KRbLaBiSe$_4$ (space group P2/m, monoclinic)
functional: GGA-PBEsol
calculated min. direct gap: 1.885 eV

Sr$_2$Ta$_2$O$_7$ (strontium pyrotantalate) (space group C2/m, monoclinic), on the lattice of Ca2Ta2O7
functional: mTASK
calculated min. direct gap: 6.082 eV
lab value: unstrained Sr2Ta2O7 (Cmcm): band gap 4.6 eV (powder)

CaMgS$_2$ (space group R$\bar{3}$m, rhombohedral)
functional: r²SCAN
calculated min. direct gap: 4.192 eV

Ba6ZrSe5S3 (space group Fmm2)
functional: LDA (VWN)
calculated min. direct gap: 1.861 eV

HfOHI (space group R$\bar{3}$m, rhombohedral)
functional: DFT-LDA
calculated min. direct gap: 2.600 eV

Cd$_4$SSe$_3$ (space group R3m, rhombohedral)
functional: SCAN
calculated min. direct gap: 0.950 eV

Rb$_4$KH$_5$ (space group R$\bar{3}$m, rhombohedral), -3% biaxial strain in the (0001) plane
functional: DFT-LDA
calculated min. direct gap: 2.457 eV

K$_2$ZnGeCl$_6$ (space group R3, rhombohedral), -1.5% biaxial strain in the (10-10) plane
functional: HSE
calculated min. direct gap: 4.874 eV
elastic strain energy: 0.483 meV/atom
mean in-plane stress σ$_∥$ (positive = tensile): -0.151 GPa

LuCuSe$_2$ (space group C2/m, monoclinic)
functional: HSE
calculated min. direct gap: 2.167 eV

Sc$_2$InN$_3$ (space group P$\bar{3}$m1, trigonal), at 8 GPa
functional: DFT-LDA
calculated min. direct gap: 1.978 eV

AgAlCl$_3$Br (space group P1, triclinic), on the lattice of AgGaCl3Br
functional: mTASK
calculated min. direct gap: 6.018 eV

chalcostibite copper antimony disulfide, -1.5% biaxial strain in the (001) plane, other dimensions held
functional: r2SCAN0
calculated min. direct gap: 2.579 eV
lab value: unstrained CuSbS2 (Pnma): smallest direct gap 1.6 eV (300 K, optical absorption)

Y$_3$Sc$_2$GaN$_6$ (space group Cmmm, orthorhombic)
functional: B3PW91
calculated min. direct gap: 1.753 eV

YIn$_3$GaN$_5$ (space group R3m, rhombohedral)
functional: r²SCAN
calculated min. direct gap: 0.600 eV

In$_2$Si$_2$S$_3$O$_3$ (space group P1, triclinic), +2% uniaxial strain along [001], other dimensions held
functional: TPSS
calculated min. direct gap: 2.045 eV

ScGaAl2N4 (space group Cm), -1% uniaxial strain along [001]
functional: HSE
calculated min. direct gap: 4.635 eV

CsKAg2O4 (space group C2), -3% biaxial strain in the (001) plane, other dimensions held
functional: B3PW91
calculated min. direct gap: 3.363 eV

KBiS2 (space group R3m)
functional: HSE
calculated min. direct gap: 2.448 eV
lab value: KBiS2 (alloy, Fm-3m): band gap 1.23 eV (diffuse reflectance)

BeZnGe$_2$N$_4$ (space group I$\bar{4}$, tetragonal), at 1.5 GPa
functional: BEEF-vdW
calculated min. direct gap: 2.350 eV

AuSbO4 (space group C2/c)
functional: r2SCANh
calculated min. direct gap: 3.334 eV

InGa$_6$As$_5$Sb$_2$ (space group Imm2, orthorhombic), -1% biaxial strain in the (001) plane
functional: HSE
calculated min. direct gap: 0.557 eV

Ge$_2$Nb$_2$O$_7$ (space group C2/m, monoclinic)
functional: DD-r2SCANH+SOC
calculated min. direct gap: 2.907 eV

Na$_2$HgTe$_2$ (space group I4/mmm, tetragonal)
functional: HSEsol
calculated min. direct gap: 1.978 eV
median photon energy of the optical transitions: 4.982 eV

defect stannite zinc gallium selenide
functional: HSE
calculated min. direct gap: 2.119 eV
lab value: band gap 2.44 eV (defective stannite, single crystal, 0 K, temperature-dependent optical absorption)

anti-Ruddlesden-Popper Ca4Sb2O (space group I4/mmm)
functional: HSE
calculated min. direct gap: 1.866 eV

Te$_2$O$_3$F$_2$ (space group P$\bar{1}$, triclinic), -1% biaxial strain in the (001) plane
functional: vdW-DF-cx
calculated min. direct gap: 3.533 eV

K$_2$TiH$_6$ (space group P$\bar{6}$2m, hexagonal)
functional: HSE
calculated min. direct gap: 4.356 eV
direction-averaged hole mass m$_h$ (harmonic mean): 2.580 m₀
polycrystalline shear modulus in the Voigt-Reuss-Hill approximation: 27.16 GPa
E$_{Hill}$: 66.97 GPa
single-crystal elastic constant C11: 79.76 GPa
single-crystal elastic constant C12: 27.45 GPa

Hf$_2$TiS$_5$Se (space group Cm, monoclinic), +4.5% uniaxial strain along [100], other dimensions held
functional: optB88-vdW
calculated min. direct gap: 0.495 eV

MgLu2GeO6 (space group R3), +2.4% biaxial strain in the (0001) plane, other dimensions held
functional: r2SCAN+SOC
calculated min. direct gap: 4.395 eV

NaSrLaBr$_6$ (space group P3, trigonal)
functional: r²SCAN
calculated min. direct gap: 3.602 eV

La$_2$GeMoO$_8$ (space group I$\bar{4}$, tetragonal), +2.4% biaxial strain in the (001) plane, other dimensions held
functional: HSE
calculated min. direct gap: 3.950 eV

CsAcSeTe (space group R3m), -2.4% uniaxial strain along [0001], other dimensions held
functional: HSE
calculated min. direct gap: 3.038 eV
elastic strain energy: 3.378 meV/atom
uniaxial stress (tension positive): -1.078 GPa